Computed values

CuGe2P3 in Cc by HSE06 => calculated energy gap 0.66 eV; vs measured: CuGe2P3 (phase not stated): band gap 0.9 eV (298 K)
Ba2BiInO6 in Fm-3m by rev-vdW-DF2 => total magnetic moment per atom 0.00 Bohr magnetons per atom
YBiCu2S4 in #10 by r²SCAN, of the electrons alone, at long wavelengths => index of refraction (n) 3.463, refractive index anisotropy (Δn) 0.543
Sr2HgMoO6 in #12 by HSE06 => calculated energy gap 2.43 eV
Li2SmCuAs2 in #186 by r2SCAN => formation energy per atom -0.98 eV per atom
Ra2TiSnO6 in #186 by r2SCAN => calculated Kane energy at the minimum direct band gap 0.00 eV
DyCuOTe in #129 by r2SCAN => formation energy per atom -2.04 eV per atom
Zr2BrCl in #160, temperature: 300 by r2SCAN => intrinsic Seebeck coefficient S at 300 K (consensus of both scattering models) 0 μV/K
BaPdS2 in #63 by r²SCAN+rVV10 => mass density 5.05 g/cm³, ΔE vs. competing phases 15 meV/atom, cohesive energy 4.65 eV per atom
SrHgGeSe4 in #40 by r²SCAN+rVV10 => mh* along the heaviest direction 2.36 m_0, energy separation between the highest and second-highest valence bands at the VBM k-point 0.25 eV, minimum energy separation to the next conduction band for states near the CBM 0.76 eV, minimum VB1–VB2 splitting over states near the VBM 0.11 eV, maximum electron or hole effective mass over all directions 2.36 m_0
CsPd4P2 in Cmmm by PBE => min. plasma freq. over all directions 1.03 eV, largest plasma energy ħω_p along any direction 4.07 eV, r.m.s. velocity on the Fermi surface 3.67 10⁵ m/s, ρλ product 21.2 10⁻¹⁶ Ω m², (ρλ)_min (best transport axis) 12.2 10⁻¹⁶ Ω m², ρ0λ along the worst transport axis 174.9 10⁻¹⁶ Ω m²
NaZr2N3 in #71 by r2SCAN => total magnetic moment per atom 0.00 Bohr magnetons per atom
HfTa12O29 in I-4m2 by r2SCAN => formation energy per atom -2.99 eV per atom
Pd4AgInSi in #123 by PBEsol => electrical resistivity at 300 K 9.1 uOhm cm
K3V5O14 in #157 by at 0 K, r²SCAN => maximum clamped Pockels coefficient r^S 12.51 pm/V, clamped n³r along the optimal direction 99.0 pm/V, maximum ratio of clamped n³r to the dielectric constant in the field direction 4.34 pm/V
LiCo2Se4 in #164 by linear response in PBEsol => dimensionless e-ph coupling constant 0.28
RbK2Se3 in #38 by r²SCAN+rVV10 => formation energy per atom -1.11 eV per atom
Cs3PdH3 in #123 by r²SCAN+rVV10 => formation energy per atom -0.27 eV per atom
HfGa2 in #74 by r2SCAN => mass density 10.34 g/cm³, ΔE vs. competing phases 6 meV/atom, cohesive energy 4.51 eV per atom, electronic density of states at the Fermi level N(EF) 0.18 per eV per atom
Lu2MgSe4 in #166 by HSE06+D3 => total magnetic moment per atom 0.00 Bohr magnetons per atom
Cu2GeTe3 in #44 by rev-vdW-DF2 => formation energy per atom -0.06 eV per atom; vs measured: Cu2GeTe3 (phase not stated): formation enthalpy -92 kJ/mol (298 K, EMF)
Pb3Ti3O6(BO3)2 in #157 by HSE06 => calculated energy gap 3.77 eV
CsGeAs3O6 in #160 by G0W0 from r²SCAN (with r²SCAN's spin-orbit coupling added) => calculated smallest direct gap from G0W0 with spin-orbit coupling 4.51 eV, calculated Eg,dir − Eg (G0W0+SOC) 0.31 eV
beta-TeI in #12 by optB86b-vdW => mass density 5.53 g/cm³, ΔE vs. competing phases -5 meV/atom; vs measured: density 5.56 g/cm³ (β, single crystal)
KBiS2 in P21/c by r²SCAN+rVV10 => pressure coefficient of the mean refractive index 59.73 10⁻³ per GPa, max. stress optical coefficient (SOC) 126.15 per TPa, highest AO figure of merit for longitudinal acoustic waves 1136.37 10⁻¹⁵ s³/kg, highest value of the Brillouin figure n⁷p²/(ρv) 4755 10⁻⁹ m² s/kg
Zn2GeO4 in Pbam by r2SCAN => atomic volume 10.2 Å^3/atom; vs measured: Zn2GeO4 (R-3): volume 13.41 Å³/atom (diffraction)
SrInPbH in P3m1 by r2SCAN => total magnetic moment per atom 0.00 Bohr magnetons per atom
Hg3As4O12 in #162 by G0W0 from r²SCAN (with r²SCAN's spin-orbit coupling added) => calculated smallest direct gap from G0W0 with spin-orbit coupling 3.68 eV, calculated Eg,dir − Eg (G0W0+SOC) 0.54 eV
BaBe2(PO4)2 in P21/c by r2SCAN => calculated minimum vertical gap between the valence and conduction bands 6.47 eV
HoScB4 in Pmmm by a learned potential, at 300 K with vibrations, on a structure that the potential relaxed and DFT didn't => finite-temperature volume V at 300 K (MLIP, vibrations included) 11.00 Å^3/atom
Li3Ru2CuSi2 in #166 by PBEsol => formation energy per atom -0.38 eV per atom
SmSF in #129 by r2SCAN => mass density 6.45 g/cm³, ΔE vs. competing phases -48 meV/atom; vs measured: density 6.49 g/cm³ (tetragonal PbFCl type, X-ray density)